We ran PBE on BHfPt6Zr (space group P4mm) and found that its volume is 15.8 Å³ per atom.
When Al3As8B5 (space group Cm) is calculated with PET-MAD-S 1.6 (machine-learned potential) (remark: without LO-TO splitting), the top optical phonon is 730 cm⁻¹.
We ran PBE on AgAs2 (space group Pnnm) and found that its energy of formation is 0.15 eV per atom.
We ran PBEsol on SD-Li2NO2P ((010) plane strained biaxially by +3%, remaining dimensions unchanged) and found that its static permittivity is 7.2.
When TiO2-II (space group Pbcn) is calculated with LDA, the lowest optical phonon at the zone centre (negative if imaginary) is 156.6 cm⁻¹.
We ran WC on rock salt SSr ([001] axis strained uniaxially by +3%) and found that its hole mass (harmonic mean over directions) is 0.500 m_e, its energy relative to the unstrained cell is 8.392 meV/atom and its uniaxial stress, positive in tension is 3.146 GPa.
We ran PBE on GeO6SnZn2 (space group C2/m) and found that its mean electron mass is 0.22 electron masses.
When WMoSSe3 (space group Cm) (-0.8% biaxial strain in the (100) plane) is calculated with PBE+D3(BJ), the longest distance from Mo to its first shell of neighbours is 2.532 Å and the strain normal to the (100) plane is 0.317 %.
When FeLi6Pb2 (space group P-62m) is calculated with PBEsol, the density is 5.071 g/cm³, the mean distance to the nearest neighbour is 2.817 Å, the lattice constant a is 8.142 Å, the lattice constant c is 2.920 Å and the mean distance from the Fe site to its 11 nearest neighbours is 2.812 Å.
We ran PBEsol on Ta2CrC3 (space group Immm) (+2% biaxial strain in the (001) plane) and found that its net moment is 0.34 μB per atom.
Experimentally, LiO3Ta (R3c) has a volume of 10.56 Å³/atom (diffraction). We ran SevenNet-0+D3(BJ) (machine-learned potential) on ilmenite-type LiO3Ta and found that its volume is 11.1 Å³ per atom.
When NaBiTe2 (space group R3m) (on the lattice of CuBiTe2) is calculated with PBEsol, the mean distance to the nearest neighbour is 2.672 Å and the mean distance from the Na site to its 4 nearest neighbours is 2.645 Å.
When an ultrathin sheet of BiSSbTe2 (-0.5% in-plane biaxial strain) is calculated with PBE, the energy relative to the unstrained cell is 0.552 meV/atom and the mean in-plane stress, positive in tension is -0.430 N/m.
When Ge2Se3Sn4Te3 (space group P3m1) ([0001]–[11-20] shear strain: +6.75%) is calculated with r2SCAN+rVV10 (remark: doubtful: the gap is so narrow that the bands may be crossed or inverted), the calculated band gap is 0.10 eV.
We ran GFN1-xTB (tight binding) on Si13Sn (space group R3) and found that its hole mass (harmonic mean over directions) is 0.281 m_e, its shear modulus (Hill average) is 44.36 GPa, its Young's modulus (Hill average) is 113.4 GPa, its elastic constant C11 is 150.7 GPa and its elastic constant C12 is 55.65 GPa.
When BaCr2O9Ta2 (space group Cmc2_1) is calculated with r²SCAN, the net moment is 0.43 μB per atom.
We ran PBE on LiNaO6Sn4 (space group P-3m1) and found that its density is 5.212 g/cm³, its mean distance to the nearest neighbour is 2.260 Å, its lattice constant a is 3.292 Å and its mean distance from the Sn site to its 6 nearest neighbours is 2.499 Å.
When KScHf2O6 (space group Amm2) is calculated with MACE-MPA-0+D3(BJ) (machine-learned potential), the bulk modulus is 141 GPa.
We ran r²SCAN on HfO7TiY2 (space group Cm) (remark: doubtful) and found that its hole mass (harmonic mean over directions) is 3.590 m_e.
We ran PBEsol on IrMgO6Sr2 (space group Fm-3m) (under biaxial strain of -3.6% in the (001) plane) (remark: not the ground state) and found that its density of states within about 0.2 eV of the Fermi level is 0.601 states/eV per atom, its spin polarisation near the Fermi level is 1.31 % and its largest spin moment on one atom is 0.508 μB.
When CsI2In (space group P-3m1) is calculated with r²SCAN, the calculated smallest direct gap is 2.821 eV.
When AlAs (phase not stated) is measured, the band gap is 2.2 eV (at 0 or 4 K). When WZ AlAs is calculated with PBE, the calculated band gap is 1.72 eV.
When Cs2NbPAs (space group Immm) is calculated with SevenNet-l3i5 (machine-learned potential) (remark: doubtful: it relaxed to a cell whose proportions differ from the given one's by over 8%; without LO-TO splitting), the top optical phonon is 266 cm⁻¹.
We ran PBE on Fe3Ni2 (space group P4/mmm) (under biaxial strain of -1.2% in the (001) plane) and found that its strain normal to the (001) plane is 1.177 %.
Measurements on unstrained MgNaSb (P4/nmm) find a volume of 27.57 Å³/atom (diffraction). We ran PBE+D4 on MgNaSb (space group P4/nmm) (under biaxial strain of -1.2% in the (001) plane) (remark: doubtful: the cell isn't fully relaxed) and found that its volume is 26.9 Å³ per atom.
When ordered AlP0.25As0.75 (space group I-42m) is calculated with PET-OMat-S (machine-learned potential), the energy of formation is -0.52 eV per atom.
When an ultrathin sheet of ordered W0.5Mo0.5S2 (+4% in-plane biaxial strain) is calculated with r²SCAN, the ionization potential is 5.77 eV.
When Cr3MnSe4 (space group P2/m) ([100] axis strained uniaxially by +3.6%) is calculated with PBEsol, the net moment is 0.10 μB per atom.
When Ag4VFe3O8 (space group P1) is calculated with r²SCAN, the largest spin moment on one atom is 4.140 μB.
We ran PBE on CoCu2Ni2 (space group R3m) ((0001) plane strained biaxially by +1%, remaining dimensions unchanged) and found that its mean distance to the nearest neighbour is 2.500 Å, its shortest distance from Ni to its first shell of neighbours is 2.463 Å and its longest distance from Ni to its first shell of neighbours is 2.542 Å.
When Fe2MnSn (space group P4/mmm) (using the MnFe2Al cell parameters) is calculated with LDA, the density of states within about 0.4 eV of the Fermi level is 1.020 states/eV per atom, the spin polarisation near the Fermi level is 19.78 % and the largest spin moment on one atom is 2.459 μB.
We ran PBEsol on ScInN2 (space group P3m1) and found that its static permittivity is 13.0.